| crystal | symmetry | system | method | remark | result | observed |
|---|---|---|---|---|---|---|
| hexagonal Li8SnO6 | P63cm, hexagonal | - | PBEsol | - | Debye temperature from elastic constants 582.0 K | - |
| 2H-WS2 | P63/mmc, hexagonal | - | r2SCAN+rVV10 | - | length of lattice vector a 3.170 Å; lattice constant c 12.49 Å; theoretical density 7.575 g/cm3; mean nearest-neighbour distance 2.407 Å | a = 3.154 Å (2H), density = 7.5 g/cm³ (hexagonal, 298 K) |
| hexagonal MoP | P-6m2, hexagonal | -1% biaxial strain in the (10-10) plane | PBE | without LO-TO splitting | ω_max(Γ) 408 1/cm | unstrained MoP (P-6m2): highest zone-centre phonon = 409 cm⁻¹ (single crystal, Raman at room temperature) |
| tetragonal PtCuAl2 | P4mm, tetragonal | - | r2SCAN | - | length of lattice vector a 2.802 Å; lattice constant c 7.273 Å; theoretical density 9.088 g/cm3; mean nearest-neighbour distance 2.579 Å | - |
| marcasite-type RuAs2 | - | - | PBE | - | Hill-averaged shear modulus G_H 105.8 GPa; Young's modulus E in the Hill approximation 257.3 GPa; Hill-averaged Poisson ratio 0.216; v_L (polycrystal) 6.019 km/s; polycrystalline shear wave velocity 3.623 km/s | - |
| 1T-TaSe2 | - | -2.25% biaxial strain in the (0001) plane, other dimensions held | r2SCAN+rVV10 | - | theoretical band-gap energy 0.00 eV | unstrained TaSe2 (P63/mmc): band gap = 0 eV (a metal, no gap) |
| MnP-type NiSi | - | +0.8% biaxial strain in the (001) plane | PBEsol | - | length of lattice vector a 5.158 Å; b 3.379 Å; lattice constant c 5.461 Å; theoretical density 6.056 g/cm3; mean nearest-neighbour distance 2.271 Å; shortest Si nearest-neighbour distance 2.271 Å | NiSi (Pnma): a = 5.173, b = 3.338, c = 5.605 Å (diffraction, on the paper's own axes); unstrained NiSi (B31 (MnP type), Pnma): density = 5.86 g/cm³ |
| rhombohedral BiPd | R-3m, rhombohedral | - | PW91 | doubtful: it includes the strain energy of another functional's geometry | structural energy difference relative to the Cmc21 form 142.0 meV per atom | - |